Calculated properties

## NbCs2SBr5 (I4mm), neutral bromine monovacancy (site 1 of 2), supercell size: 36 atoms, reference: pure elements
DFT-LDA results
remark: doubtful: it includes the strain energy of another functional's geometry
E_form: 2.04 eV

## MgAuBiTe3 (P21/m), Cd substituting for Mg, 1 in 4
MS0 results
remark: doubtful: it includes the strain energy of another functional's geometry
substitution energy E_sub: 0.98 eV

## Mg3Ca(10-11) surface (P6_3/mmc), t_film = 7.9 Å
DFT (r2SCAN) results
calculated energy band gap: 0.00 eV

## CoSc2SiGe (C2/m)
MACE-MPA-0 (machine-learned potential) results
formation enthalpy: -0.84 eV atom⁻¹

## NiCo2Te4 (I41/amd), neutral Co vacancy, 28-atom cell, from the pure elements
DFT (PBEsol) results
E_form: 1.42 eV

## AlB2N2P(1 0 0) surface (I-4m2), t_film = 8.9 Å
hybrid DFT (HSE06) results
calculated smallest direct gap: 1.886 eV

## fluorite CeO2, neutral cerium self-interstitial, periodic cell with 24 atoms
DFT (PBEsol) results
net spin magnetic moment per cell: 3.963 μB
largest local magnetic moment (spin contribution): 0.836 μB

## Ga2Fe2S5 (P-3m1)
r2SCAN+rVV10 results
remark: not the ground state
calculated energy band gap: 0.36 eV

## Ni2SiO4 (Fd-3m)
r2SCAN+rVV10 results
largest local magnetic moment (spin contribution): 1.659 μB
experiment: Ni2SiO4 (Pnma): ordered moment = 2.03 μB (for Ni, 2 K, neutron powder diffraction)

## ZrSb (Cmcm), (010) surface, 15.6 Å film
r2SCAN+SOC results
work function: 4.54 eV

## Zn2GeO4 (I-42d)
DD-PBE0 results
calculated energy band gap: 4.59 eV
experiment: Zn2GeO4 (R-3): band gap = 4.9 eV (300 K)

## RhMn3La2P4 (P-4m2), neutral antisite rhodium on the manganese sublattice (site 3 of 3), periodic cell with 30 atoms
PBEsol+DMFT results
highest long-lived on-site d-electron moment in the paramagnetic (PM) phase: 2.122 μB
max. d-shell μ_inst: 2.741 μB

## LaKS2 (R-3m)
GW (G0W0 from r2SCAN) results
calculated smallest direct gap: 4.244 eV

## AgGaSTe (Cc), (010) surface, 8.4 Å film
hybrid DFT (HSE06) results
surface energy γ: 0.28 J m⁻²

## ScSr2SbO6 (C2/m)
M11 results
calculated largest gap near E_F: 11.52 eV
calculated energy gap between occupied and unoccupied states: 11.52 eV

## AlCu4Zr (F-43m)
HSE12s results
electronic DOS in a window of about ±0.4 eV centered on the Fermi energy: 0.483 states/eV per atom

## Be2LiNaP2(11-20) surface (P-3m1), t_film = 3.6 Å
DFT (PBEsol) results
calculated smallest direct gap: 2.046 eV

## In3NiPt2La3 (P31m), neutral nickel self-interstitial, periodic cell with 27 atoms
r2SCAN+rVV10 results
remark: doubtful: the average over energy may be far from the value at the Fermi level itself, and can even change the other way
electronic DOS in a window of about ±0.4 eV centered on the Fermi energy: 0.606 states/eV per atom

## MoV8 (I4/mmm)
PET-MAD-S 1.6 (machine-learned potential) results
formation enthalpy: -0.05 eV atom⁻¹

## NiPdCaP2(1 0 0) surface (I-4m2), t_film = 4.0 Å
MACE-MPA-0 (machine-learned potential) results
surface energy γ: 0.89 J m⁻²

## Ca2Cu3ZnGa4 (P-4m2), Al substituting for Ga (site 3 of 3), 1 in 16
BEEF-vdW results
remark: doubtful: it includes the strain energy of another functional's geometry
substitution energy E_sub: 0.24 eV

## CrV2S4 (P-1), I substituting for S (5-fold site), 1 in 16
DFT (r2SCAN) results
remark: doubtful: it includes the strain energy of another functional's geometry
substitution energy E_sub: 1.83 eV

## Ti2CGe (R-3m), neutral carbon monovacancy, supercell size: 28 atoms, reference: pure elements
hybrid DFT (HSE06) results
remark: doubtful: it includes the strain energy of another functional's geometry
E_form: 3.13 eV

## Al2In4NP5 (Pm), neutral antisite aluminum on the phosphorus sublattice (site 1 of 5), supercell size: 24 atoms, reference: pure elements
hybrid DFT (HSE06) results
remark: doubtful: it includes the strain energy of another functional's geometry
E_form: 3.92 eV

## Al3Cu2Rh (P4/mmm), silicon on the aluminum site (next to 6 Al, 4 Cu and 4 Rh), site fraction 1/12
r2SCAN+SOC results
electronic DOS in a window of about ±0.4 eV centered on the Fermi energy: 0.319 states/eV per atom

## Ga3N2P (R3), neutral oxygen at an interstitial site, periodic cell with 24 atoms
DFT-LDA results
calculated largest gap near E_F: 0.465 eV
calculated energy gap between occupied and unoccupied states: 0.465 eV

## Hf2Te3 (P2_1/m)
r2SCAN+SOC results
remark: doubtful
electronic DOS in a window of about ±0.2 eV centered on the Fermi energy: 0.244 states/eV per atom

## Al4Rh5Zr, (101) surface slab, ~9 Å thick, indexed on the ordered crystal's axes, outermost Al replaced by Ga
DFT (PBEsol) results
average nearest-neighbour interatomic distance: 2.510 Å
thickness t measured between outermost atomic centres: 8.146 Å
nearest-neighbor distance between a substituted site and the rest of the film: 2.461 Å

## ZnY4N3 (P6_3/mmc)
hybrid DFT (HSE06) results
electronic DOS in a window of about ±0.4 eV centered on the Fermi energy: 0.319 states/eV per atom

## Ni2LiSi, (110) surface slab, ≈10 Å thick, Li → Cd substitution at the outermost Li sites
rMS-RPBEl results
work function: 4.15 eV

## Ga4InAs4Sb (Cm), neutral arsenic monovacancy (site 4 of 4), supercell size: 30 atoms, reference: pure elements
DFT-LDA results
E_form: 3.24 eV

## V2MgO4 (I4_1/amd)
DFT-LDA results
electronic DOS in a window of about ±0.4 eV centered on the Fermi energy: 0.674 states/eV per atom
largest local magnetic moment (spin contribution): 1.760 μB
experiment: ordered moment = 0.7 μB (for V, neutron diffraction)